DFT results

In experiments on In0.6Ga0.4As (alloy, F-43m), the highest zone-centre phonon is 255 cm⁻¹ (far-infrared reflectivity).
Task: estimate the MACE-MPA-0 (machine-learned potential) result for rhombohedral As5Ga2In3 [R3m, rhombohedral] (remark: without LO-TO splitting).
Answer: highest optical phonon frequency at Γ 242 cm-1

Task: estimate the HSE06 result for orthorhombic H4PdSr [Immm, orthorhombic] (sheared by +3% between the [001] and [100] axes).
Answer: lowest zone-center optical phonon frequency (negative if imaginary) 101.9 cm-1

Task: estimate the PBEsol result for monoclinic O4Sc5Y3 [C2, monoclinic].
Answer: average DOS within approximately ±0.4 eV of the Fermi level 0.743 states/eV per atom

Task: estimate the r2SCAN result for WAs2 [C2/m] (+1% biaxial strain in the (001) plane).
Answer: longest As bond length in the first coordination shell 2.987 Å and ε⊥ (normal to the (001) plane) -0.636 %